Calculated properties

Hf3Ta2C5 [Immm] | WC | electronic DOS in a window of about ±0.4 eV centered on the Fermi energy 0.248 states/eV per atom
PdSeS [Pca21] | optB88-vdW | computed bandgap 0.0 eV [lab value: PdSeS (alloy, Pbca): band gap = 0.65 eV]
α-aluminum fluoride [R-3c] | GGA-PBE | one-third of the trace of the high-frequency dielectric tensor 1.935 | static refractive index n(0) averaged over directions 1.391 | double refraction (n_e − n_o) 0.001 [lab value: refractive index = 1.38 (at 589 nm)]
WOs2Al [Fm-3m], lead atom occupying an aluminum lattice site, 1/8 substitution | GGA-PBE (remark: doubtful) | electronic DOS in a window of about ±0.4 eV centered on the Fermi energy 0.652 states/eV per atom
calcium orthostannate (Ca2SnO4) [Pbam], (100) surface, 8.6-Å-thick slab | HSE06@PBE | CBM depth below vacuum 3.7 eV
ordered Hf0.8Zr0.2Se1.8Te0.2 [P3m1], neutral interstitial copper, 45-site supercell, all Δμ = 0 relative to the elemental phases | PBE+D3(BJ) | energy of formation 0.4 eV
PtPdSi [I-4m2], (100) surface, 10.1 Å film | GGA-PBE | electron work function 5.0 eV
CdNi2Br6 [C2/m] | rev-vdW-DF2 | lattice constant a 16.09 angstrom | unit-cell parameter b 3.749 angstrom | unit-cell parameter c 7.730 angstrom | mass density 5.178 g cm⁻³ | average nearest-neighbor distance ⟨d_NN⟩ 2.566 angstrom | angle between the a and c axes of the conventional cell 102.7 degrees